First-principles data

orthorhombic Ga3InPSb3 (Amm2, no. 38) was studied in WC, where its theoretical HOMO-LUMO energy gap ΔEHL equals 0.000 eV.

Within mBEEF, zinc at the aluminum position in tetragonal AlCd2LiSe4 (I-4, no. 82) (1 in 5) is found to have a theoretical widest band gap in the vicinity of the Fermi level of 2.373 eV and a theoretical HOMO-LUMO energy gap ΔEHL of 0.000 eV.

Iron at the rhodium position in cubic PtRhV6 (Pm-3, no. 200) (1 in 4) was studied in MS0 (remark: doubtful: it includes the strain energy of another functional's geometry), where its substitution energy equals 0.94 eV.

triclinic Be2GeSiAs3P (P1, no. 1) was studied in MACE-MPA-0+D3(BJ) (machine-learned potential), where its VRH shear modulus G equals 46.46 GPa, its isotropic Young's modulus in the Voigt–Reuss–Hill (VRH) scheme equals 119.3 GPa, its ω_max(Γ) of the simulation cell equals 578.7 cm^-1, its mixing enthalpy with respect to I-4 Be2GeSiP4 and I-4 Be2GeSiAs4 equals -1.053 meV/atom, its νH equals 0.284 and its vL (polycrystal) equals 6.048 km/s.

Within TASK, palladium at the copper position in hexagonal Cu3Co2Ti3 (P-62m, no. 189) (1 in 9) is found to have an electronic density of states near the Fermi level (within about 0.4 eV) of 0.557 states/eV per atom.

Within OFR2, indium at the aluminum position in tetragonal Al2Zn2Y (I4/mmm, no. 139) (1 in 10) (remark: doubtful: it includes the strain energy of another functional's geometry) is found to have a substitution energy of 0.35 eV.

Within BEEF-vdW, Nb4W2RuCu (R-3m) is found to have an electronic density of states near the Fermi level (within about 0.4 eV) of 0.619 states/eV per atom.

Within r2SCAN+rVV10, a tetragonal CaSr4S5(100) slab (I4/mmm, no. 139) (8.4 Å film) is found to have a CBM depth below vacuum of 1.74 eV.

rhombohedral WSc6O12 (R-3, no. 148) was studied in r²SCAN, where its a equals 9.269 Å and its lattice constant c equals 8.753 Å. In experiments on it, a = 9.326, c = 8.826 Å (diffraction).

Within r2SCAN+SOC, monoclinic Nb4GeSe8 (C2/m, no. 12) is found to have an electronic density of states near the Fermi level (within about 0.4 eV) of 0.487 states/eV per atom.

SnSiGe2Se8 (C2) was studied in BEEF-vdW, where its volume per atom equals 30.5 Å³ per atom.

an orthorhombic AlPdY(001) slab (11.5 Å film) was studied in r²SCAN, where its surface formation energy equals 1.53 J/m².

A neutral Zr vacancy (site 3 of 4) in Zr7CN6 (C2/m) (42-atom cell) was studied in r²SCAN, where its electronic density of states near the Fermi level (within about 0.4 eV) equals 0.271 states/eV per atom.

Sulfur at the tellurium position in tetragonal SnGa2Te (I-42d, no. 122) (1 in 10) was studied in r²SCAN, where its a equals 6.156 Å, its lattice constant c equals 12.43 Å, its ⟨dNN⟩ (dopant site, 4-fold coordination) equals 2.512 Å and its ΔV_atom/V_atom equals -1.739 %.

Within PBEsol, a tetragonal Ag4TiSc(110) slab (P4/mmm, no. 123) (9.7 Å film) is found to have a work function Φ of 4.27 eV.

an orthorhombic YbCsI3(001) slab (Pnma, no. 62) (12.5 Å film) was studied in HSE06 (remark: 4f levels left out), where its theoretical Eg equals 4.68 eV.

The (010) surface of Cd3Zn2SeTe4 (Imm2) (8.8 Å film) was studied in HSE06, where its CBM depth below vacuum equals 3.66 eV.

Selenium at the sulfur position (next to 3 Al and 1 Zn) in cubic Al5ZnS8 (F-43m, no. 216) (1 in 32) was studied in HSE03 (remark: doubtful), where its electronic density of states near the Fermi level (within about 0.4 eV) equals 0.149 states/eV per atom.

orthorhombic CaSrNH (Imma, no. 74) was studied in HSE06, where its volume per atom equals 18.0 Å³ per atom.

an orthorhombic silver nitrate(001) slab (P2_12_12, no. 18) (10.2 Å film) was studied in HSE06, where its theoretical Eg equals 4.14 eV.

Within PBEsol, Ni substituting for B (next to 1 As and 3 P) in B7P2As3Sb2 (R3m) (1 in 28) (remark: doubtful: the moment doesn't fit the electron count, so bands are partly filled on this k-mesh) is found to have a total spin magnetic moment of the cell of 0.625 μB and a largest single-site spin moment (m_max) of 0.214 μB.

Within rev-vdW-DF2, carbon at the selenium position in tetradymite-type Bi2Te2Se (R-3m, no. 166) (1 in 7) is found to have a substitution energy of 5.73 eV.

tetragonal platinum tetrafluoride (I4_1md, no. 109) was studied in HSE06 (remark: doubtful: two programs disagree under PBEsol), where its average distance from each atom to its closest neighbor equals 1.906 Å and its a equals 6.693 Å.

Within r²SCAN, a hexagonal Al2CuPtTi2(11-20) slab (P-6m2, no. 187) (6.5 Å film) is found to have a work function Φ of 4.73 eV.

Within r2SCAN+D3(BJ), rhombohedral SbAt3 (R-3, no. 148) is found to have an E_f of -0.53 eV per atom.

tetragonal Hf2Cu2GeSiBi2 (P-4m2, no. 115) was studied in r²SCAN, where its electronic density of states near the Fermi level (within about 0.4 eV) equals 0.265 states/eV per atom.

Within HSE06, a neutral vacancy on the iodine sublattice in rhombohedral CsICl6 (R-3m, no. 166) (32-atom cell) (remark: doubtful: the cell's symmetry or starting geometry may have kept it from a lower structure) is found to have a theoretical widest band gap in the vicinity of the Fermi level of 0.795 eV, a theoretical HOMO-LUMO energy gap ΔEHL of 0.430 eV, a total spin magnetic moment of the cell of 5 μB and a largest single-site spin moment (m_max) of 0.759 μB.

An ultrathin sheet of rhombohedral Bi2BaO4 (R-3m, no. 166) (1 layer) was studied in PBEsol+D3(BJ) (remark: doubtful: it includes the strain energy of another functional's geometry), where its E_f equals -1.68 eV per atom.

Within PBEsol, monoclinic lanthanum cobalt manganite is found to have an electronic density of states near the Fermi level (within about 0.4 eV) of 0.396 states/eV per atom, a near-EF spin polarization of -68.00 % and a largest single-site spin moment (m_max) of 2.617 μB.

Within vdW-DF-cx, a hexagonal Al3AuIr2Zr3(10-10) slab (P-62m, no. 189) (18.9 Å film) is found to have an electronic density of states near the Fermi level (within about 0.2 eV) of 0.499 states/eV per atom.

Within HSE06, a neutral S vacancy in K2Na2SSe (P4mm) (48-atom cell) is found to have a largest displacement of a host atom of 0.190 Å.

Within PET-OMat-S (machine-learned potential), a neutral vacancy on the germanium sublattice (site 4 of 14) in monoclinic Ge7Si (Pm, no. 6) (32-atom cell, Si-rich) is found to have a defect formation energy of 2.37 eV.